| Compound | Space group | System | Functional | Remark | Bulk elastic modulus [GPa] | measured |
|---|---|---|---|---|---|---|
| cubic MgMnBi | F-43m | - | PET-OMat-S (machine-learned potential) | - | 41 | - |
| trigonal Ga<sub>2</sub>AlP<sub>2</sub>As | P3m1 | at the lattice parameters of In<sub>2</sub>AlP<sub>2</sub>As | PBE | - | 32 | - |
| rhombohedral ordered ZnS<sub>0.5</sub>Te<sub>0.5</sub> | R3m | - | PBEsol | - | 60 | - |
| trigonal K<sub>2</sub>W<sub>3</sub>O<sub>9</sub> | P-3m1 | - | PET-OMAD-S (machine-learned potential) | - | 218 | - |
| monoclinic ordered Ga<sub>0.2</sub>Al<sub>0.8</sub>As | Cm | - | MACE-MPA-0 (machine-learned potential) | - | 81 | - |
| hexagonal ScRh<sub>6</sub>AsP<sub>3</sub> | P-6 | - | MACE-MPA-0 (machine-learned potential) | - | 181 | - |
| RbCaF3 | Pm-3m | - | PBEsol | - | 54 | bulk modulus = 50 GPa (295 K, high-pressure neutron powder diffraction) |
| zinc selenide | - | - | PET-MAD-S 1.6 (machine-learned potential) | - | 61 | bulk modulus = 62.4 GPa |
| trigonal MgZn<sub>2</sub>Se<sub>3</sub> | P3m1 | - | PBEsol | - | 58 | - |
| tetragonal Cu<sub>2</sub>CdSiSe<sub>4</sub> | I-4 | - | PET-OMAD-S (machine-learned potential) | - | 67 | - |
| cubic Sc<sub>3</sub>AlGe | Pm-3m | - | PBE | - | 61 | - |
| KAg2TaS4 | I-42m | - | PBE | - | 32 | - |
| cubic Ni<sub>3</sub>MgO<sub>4</sub> | Pm-3n | - | PBE | - | 194 | - |
| Cu2InAlO4 | P-3m1 | - | PBE | - | 138 | - |
| P-gold(I) bromide | - | - | rev-vdW-DF2 | - | 18 | - |
| orthorhombic HfSi<sub>3</sub>C<sub>2</sub>Ge<sub>2</sub> | Cmm2 | - | PET-MAD-S 1.6 (machine-learned potential) | - | 115 | - |
| Zn6SSe3Te2 | P3m1 | - | PET-OMat-S (machine-learned potential) | - | 51 | - |
| cubic chromium | Im-3m | - | LDA | doubtful | 314 | bulk modulus = 160 GPa (bcc) |
| tetragonal titanium dioxide | P4<sub>2</sub>/mnm | at the lattice parameters of SnO<sub>2</sub> | PET-OMat-S (machine-learned potential) | - | 78 | unstrained TiO2 (rutile, P42/mnm): bulk modulus = 224 GPa |
| Zn4SnSiO8 | F-43m | - | rigid-ion Morse (force field) | - | 154 | - |
| monoclinic ordered Hf<sub>0.375</sub>Ti<sub>0.625</sub>Si | Pm | - | PET-MAD-S 1.6 (machine-learned potential) | - | 140 | - |
| trigonal ordered Sn<sub>0.25</sub>Si<sub>1.25</sub>Ge<sub>0.5</sub>C | P3m1 | - | PET-OMAD-S (machine-learned potential) | - | 129 | - |
| cubic Ru<sub>3</sub>RhN | Pm-3m | - | PET-OMat-S (machine-learned potential) | - | 275 | - |
| tetragonal ordered In<sub>0.5</sub>Al<sub>0.5</sub>Sb | P-4m2 | - | MACE-MPA-0+D3(BJ) (machine-learned potential) | - | 52 | - |